First-principles data

compound; symmetry; case; functional; result; measured
LiTlO2; Pmc21; -; r2SCANh; net magnetic moment 0.00 μB/atom; -
Na2Tl3GaO4; P1; -; DFT (r2SCAN); formation energy -1.27 eV/atom; -
orthorhombic NaClO4·H2O; Pna21, no. 33; start: r²SCAN; G0W0 from r2SCAN; "least direct gap by G0W0 from r2SCAN 10.04 eV; excess of the least direct gap over the band gap by G0W0 from r2SCAN 0.02 eV"; -
triclinic Zn3Si2S7; P1, no. 1; -; derived from the RPA on formation and cohesion (on PBEsol's orbitals); formation energy per S atom by the RPA -1.45 eV; -
rhombohedral In2Po2Te; R3m, no. 160; -; r2SCAN+rVV10; volume 35.7 Å³/atom; -
Cd2AlSbO6; P21/c; -; DFT (r2SCAN); net magnetic moment 0.00 μB/atom; -
RbCa(OH)3; P1; -; r2SCAN+rVV10; "density 2.92 g/cm³; cohesive energy 4.13 eV/atom"; -
trigonal CaPt(CN)2; P-3m1, no. 164; -; DFT (r2SCAN); net magnetic moment 0.00 μB/atom; -
cubic MgCo2Sn; Fm-3m, no. 225; double counting: fixed, kelvin: 600; PBEsol+DMFT at 600 K with a fixed double counting, paramagnetic; "paramagnet's gap by DMFT 0.0 eV; mass enhancement by DMFT 1.7; electronic heat capacity coefficient γ by DMFT, per formula unit 10.9 mJ/(mol K²); paramagnet's largest lasting local moment along one axis by DMFT 0.3 μB; largest instantaneous local moment along one axis by DMFT 1.37 μB"; -
monoclinic KLaSiSe4; P21, no. 4; -; DFT (r2SCAN); "shear modulus 12 GPa; Young's modulus 30 GPa"; -
CaRhSn2; Cmcm; -; DFT (PBE); net magnetic moment 0.00 μB/atom; -
orthorhombic Th2N2Te3; Immm, no. 71; -; r2SCAN+rVV10; formation energy -1.44 eV/atom; -
monoclinic NiFeOF3; C2/m, no. 12; -; DFT (r2SCAN); volume 11.0 Å³/atom; -
BaCu(CO3)F2; P63/m; -; r2SCAN+rVV10; volume 12.1 Å³/atom; BaCu(CO3)F2 (Pbcm): volume 12.48 Å³/atom (diffraction)
orthorhombic MnWI5; Cmme, no. 67; -; r2SCAN+U; volume 44.4 Å³/atom; -
cubic thallium hafnium chloride (Tl2HfCl6); Fm-3m, no. 225; -; DFT (r2SCAN); "density 5.24 g/cm³; energy above competing phases -91 meV/atom; cohesive energy 3.82 eV/atom"; density 5.25 g/cm³